Simulation summary

With SevenNet-0 (machine-learned potential), we obtain for SrScPt$_{2}$Zn intermetallic (I-4m2, #119) a volume of 22 Å³ per atom.
Calculations on ZrTi2CuIn2 (I4/mmm) with PBEsol yield a density of states within about 0.4 eV of the Fermi level of 0.944 states/eV per atom.
With PET-OMat-S (machine-learned potential), we obtain for MoNi$_{3}$ intermetallic (Pmmm, #47) a bulk modulus of 214 GPa.
With PBEsol, we obtain for La2YSc (Pmmm) (remark: doubtful: it relaxed to a cell whose proportions differ from the given one's by over 8%) a volume of 31 Å³ per atom.
With PET-OMat-S (machine-learned potential), we obtain for PbSnSSe (R3m) (+2.4% biaxial strain in the (0001) plane) (remark: without LO-TO splitting) a highest zone-center phonon of 207 cm⁻¹.
With TM, we obtain for Ir$_{3}$Ni intermetallic (P-6m2, #187) a density of states within about 0.2 eV of the Fermi level of 1.384 states/eV per atom and a mean Fermi velocity of 3.389 10⁵ m/s.
With r2SCAN+SOC, we obtain for sodium gallium indium chloride (NaGaIn$_{2}$Cl$_{6}$) (R-3, #148) an electron effective mass of 0.71 electron masses.
Calculations on barium platinum iodide (Ba$_{2}$PtI) (P2$_{1}$/m, #11) with WC yield a density of states within about 0.4 eV of the Fermi level of 0.500 states/eV per atom.
With SCAN, we obtain for La$_{3}$As$_{2}$Sb (P-3m1, #164) a formation energy of -1.6 eV per atom.
With HSE06, we obtain for tungsten titanium silicide (WTiSi$_{2}$) (Imm2, #44) a volume of 15 Å³ per atom.
With HSE06, we obtain for Pb3ZnSe4 (Amm2) a formation energy of -0.6 eV per atom.
Calculations on B2PSb (R3m) with HSE06 yield a theoretical band gap of 0.9 eV.
Calculations on Cs$_{2}$Mg$_{2}$CuAgSe$_{4}$ (C2/m, #12) with LDA yield a formation energy of -0.9 eV per atom.
With N12-SX, we obtain for MgGeN2 (R3m) (+1% biaxial strain in the (10-10) plane) a theoretical band gap of 1.6 eV. Measurements on MgGeN2 (Pna21) find a band gap of 4.28 eV (film, optical transmittance).
With r2SCAN+rVV10, we obtain for magnesium lead sulfide (Mg$_{2}$Pb$_{3}$S$_{5}$) (R-3m, #166) an electron effective mass of 0.36 electron masses.
Calculations on AcTlSe2 (R-3m) with PBEsol yield a hole mass (harmonic mean over directions) of 0.295 m_e, a shear modulus (Hill average) of 18.93 GPa, a Young's modulus (Hill average) of 48.67 GPa, an elastic constant C11 of 67.77 GPa and an elastic constant C12 of 23.46 GPa.
With r²SCAN, we obtain for Cd3Zn4S6Se (R3m) an electron effective mass of 0.17 electron masses.
With PBEsol, we obtain for PdInSn (Ima2) a lowest optical phonon at the zone centre (negative if imaginary) of 77.63 cm⁻¹.
Calculations on barium metaantimonate (BaSb$_{2}$O$_{6}$) (P4/mmm, #123) with MS1 yield a density of states within about 0.2 eV of the Fermi level of 0.234 states/eV per atom.
Calculations on MnNiO2 (Cmmm) (at 12 GPa) with r²SCAN yield a density of states within about 0.2 eV of the Fermi level of 0.440 states/eV per atom, a spin polarisation near the Fermi level of 26.86 % and a largest spin moment on one atom of 4.248 μB.
Calculations on wurtzite zinc monosulfide with PBEsol (remark: without LO-TO splitting) yield a highest zone-center phonon of 337 cm⁻¹. In experiments on ZnS (F-43m), the highest zone-centre phonon is 278 cm⁻¹ (at 16 K, by Raman scattering).
Calculations on barium arsenide (BaAs$_{2}$) (C2/c, #15) with PET-MAD-S 1.6 (machine-learned potential) (remark: doubtful: it relaxed to a cell whose proportions differ from the given one's by over 8%; without LO-TO splitting) yield a highest zone-center phonon of 116 cm⁻¹.
With AM05, we obtain for RhPtCuAl intermetallic (Pmmm, #47) a density of states within about 0.2 eV of the Fermi level of 0.406 states/eV per atom and a mean Fermi velocity of 3.703 10⁵ m/s.
With PBEsol+DMFT, we obtain for silver rhodium sulfide (AgRhS$_{2}$) (R-3m, #166) a largest lasting moment of a d shell in the paramagnet of 0.019 μB and a largest instantaneous moment of a d shell of 1.161 μB.